Simulation summary

* CaSb2Zn2 (No. 164): LDA lattice parameter a 4.369 Å, lattice parameter c 7.242 Å, crystal density 5.746 g/cm³, ⟨d_NN⟩ 2.744 Å, shortest interatomic distance 2.647 Å; vs experimental value: a = 4.434, c = 7.449 Å (trigonal CaAl2Si2 type, 173 K, single crystal x-ray diffraction)
* PSb4Te5, 2D slab, two dopants in close proximity: GGA-PBE lattice parameter a 8.451 Å, thickness t measured between outermost atomic centres 7.472 Å, minimum distance between the two phosphorus atoms 3.974 Å
* rock-salt PbS, Au(Pb) defect, 6.25% Au doping: GGA-PBE lattice parameter a 6.014 Å, average distance from the impurity site to the 6 nearest atoms 3.038 Å, volume change per atom 0.331 %
* B2 RhY (No. 221): r²SCAN lattice parameter a 3.415 Å; vs experimental value: a = 3.407 Å (B2 (CsCl type), superlattice lines not detected)